Computed values

Calculations on wurtzite GaN (space group P63mc) with r2SCAN+D4 (remark: without LO-TO splitting) yield a top optical phonon of 706 cm⁻¹. Measurements on it find a highest zone-centre phonon of 692 cm⁻¹ (300 K, inelastic x-ray scattering).
Calculations on Au2AlSn (space group P-6m2) (-0.75% uniaxial strain along [0001]) with PET-OMat-S (machine-learned potential) (remark: without LO-TO splitting) yield a top optical phonon of 182 cm⁻¹.
Calculations on BaCaTi2O6 (space group Fm-3m) with PET-OMAD-S (machine-learned potential) (remark: without LO-TO splitting) yield a top optical phonon of 798 cm⁻¹.
Calculations on NaBaIn3P4 (space group P-43m) with DFT (PBE) (remark: without LO-TO splitting) yield a top optical phonon of 347 cm⁻¹.
Calculations on Ba2Ag2PBi (space group P-6m2) with SevenNet-0 (machine-learned potential) (remark: without LO-TO splitting) yield a top optical phonon of 137 cm⁻¹.
With PET-OMat-S (machine-learned potential), we obtain for a sheet of gallium monosulfide (both in-plane lattice constants changed by +2.4%) (remark: without LO-TO splitting) a top optical phonon of 328 cm⁻¹.
Calculations on InGaAsSb (space group P2221, no. 17) with MACE-MPA-0 (machine-learned potential) (remark: without LO-TO splitting) yield a top optical phonon of 213 cm⁻¹.
With PET-OMat-S (machine-learned potential), we obtain for ordered InP0.375As0.625 (space group Amm2, no. 38) (remark: without LO-TO splitting) a top optical phonon of 300 cm⁻¹.